Calculated properties

| Formula | Space group | System | Functional | Result | experiment |
|---|---|---|---|---|---|
| Sn5SSe3Te | R3m | - | hybrid DFT (HSE06) | calculated minimum direct energy gap 0.330 eV; directionally averaged hole effective mass (harmonic mean) 0.204 m₀ | - |
| tetragonal Fr2RbH3 | No. 139 | - | DD-r2SCANH | calculated minimum direct energy gap 4.377 eV | - |
| Zn3S2Se | R3m | - | PBE0 | calculated minimum direct energy gap 3.423 eV | - |
| tetragonal NaHS | No. 87 | - | r2SCAN-L | calculated minimum direct energy gap 3.431 eV | - |
| CdSiP2 chalcopyrite | - | - | TASK | calculated minimum direct energy gap 2.104 eV | smallest direct gap = 2.71 eV (chalcopyrite, 90 K, thermoreflectance) |
| rhombohedral Pb3SnTe4 | No. 166 | - | HSEsol | calculated minimum direct energy gap 0.886 eV | - |
| tetragonal Ba2ScTaO6 | No. 123 | - | hybrid DFT (HSE06) | calculated minimum direct energy gap 4.503 eV | Ba2ScTaO6 (Fm-3m): band gap = 4.66 eV (powder, diffuse reflectance) |
| orthorhombic Cu2MgSiSe2Te2 | No. 42 | - | evGW@r2SCAN | calculated minimum direct energy gap 1.379 eV | - |
| tetragonal B2PSb | No. 115 | - | DFT (LDA) | calculated minimum direct energy gap 0.720 eV | - |
| tetragonal Cs2KRbCa4Sb4 | No. 107 | ε_[100] = -0.5%, uniaxial | hybrid DFT (HSE06) | calculated minimum direct energy gap 2.244 eV | - |
| rhombohedral KSc2BiO6 | No. 146 | under an applied pressure of 8 GPa | HSEsol | calculated minimum direct energy gap 2.909 eV | - |
| hexagonal CuAlS2 | No. 194 | - | DFT (LDA) | calculated minimum direct energy gap 2.237 eV | CuAlS2 (I-42d): band gap = 3.58 eV (single crystal, A exciton series limit, low temperature, exciton reflectivity) |
| orthorhombic Rb2NaAgTiTe4 | No. 21 | - | LAK | calculated minimum direct energy gap 1.185 eV | - |
| orthorhombic CaZn3SeTeS2 | No. 25 | - | HLE16 | calculated minimum direct energy gap 2.395 eV | - |
| triclinic ZnTiO3 | No. 2 | - | hybrid DFT (HSE06) | calculated minimum direct energy gap 5.013 eV | ZnTiO3 (R-3): band gap = 3.1 eV |
| CdS | R3m | - | GW (G0W0 from r2SCAN) | calculated minimum direct energy gap 2.285 eV | CdS (P63mc): band gap = 2.41 eV |
| Sr2CaPbTe4 | P2/m | - | hybrid DFT (HSE06) | calculated minimum direct energy gap 2.808 eV | - |
| Hf2SnSiO8 | Cmm2 | - | hybrid DFT (HSE06) | calculated minimum direct energy gap 4.759 eV; directionally averaged hole effective mass (harmonic mean) 1.962 m₀ | - |
| cubic CaF2 | - | ε_[110] = +0.75%, uniaxial | DFT (PBEsol) | calculated minimum direct energy gap 7.477 eV | unstrained CaF2 (fluorite, Fm-3m): smallest direct gap = 11.7 eV (single crystal, Γ15-Γ1 interband transition, above exciton peak, reflection spectra) |
| tetragonal BeZn3O4 | No. 121 | - | hybrid DFT (HSE06) | calculated minimum direct energy gap 3.364 eV | - |
| Pb2BO3Br | P321 | - | hybrid DFT (HSE06) | calculated minimum direct energy gap 4.425 eV | band gap = 3.33 eV (UV absorption edge) |
| monoclinic Ge3S5Se | No. 8 | (001)-plane biaxial strain: +3% | rSCAN | calculated minimum direct energy gap 0.551 eV | - |
| rhombohedral Al5As3P2 | No. 160 | - | PBE0 | calculated minimum direct energy gap 3.709 eV | - |
| rhombohedral InGaZnO4 | No. 160 | ε_[11-20] = -3%, uniaxial | DFT (r2SCAN) | calculated minimum direct energy gap 1.704 eV | unstrained InGaZnO4 (R-3m): band gap = 3.5 eV (single crystal) |
| rhombohedral Cs3TlF4 | No. 160 | (0001)-plane biaxial strain: +2% | hybrid DFT (HSE06) | calculated minimum direct energy gap 5.810 eV; total energy per atom referenced to zero strain 2.000 meV/atom; ⟨σ∥⟩ (tension positive) 0.576 GPa | - |
| Ag2CO3 | P21/m | +1.5% shear strain between [001] and [010] | hybrid DFT (HSE06) | calculated minimum direct energy gap 2.809 eV; total energy per atom referenced to zero strain 0.171 meV/atom; shear stress component 0.296 GPa | - |
| triclinic In2AlGaSe4 | No. 1 | (001)-plane biaxial strain: -1.6% | hybrid DFT (HSE06) | calculated minimum direct energy gap 1.217 eV | - |
| Zn2AlPN4 | I-4 | - | HSEsol | calculated minimum direct energy gap 4.956 eV | - |
| tetragonal Ca5Se4Te | No. 87 | - | DFT (r2SCAN) | calculated minimum direct energy gap 2.843 eV | - |
| tetragonal InGa2Al2Sb5 | No. 119 | - | M08-SO | calculated minimum direct energy gap 2.072 eV | - |
| trigonal RbCaSbI6 | No. 149 | +1.5% biaxial strain in (0001), no Poisson relaxation | hybrid DFT (HSE06) | calculated minimum direct energy gap 3.276 eV; total energy per atom referenced to zero strain 1.877 meV/atom; ⟨σ∥⟩ (tension positive) 0.392 GPa | - |
| orthorhombic SrPdH4 | No. 71 | +3% shear deformation between [001] and [100] | DFT (r2SCAN) | calculated minimum direct energy gap 2.484 eV | - |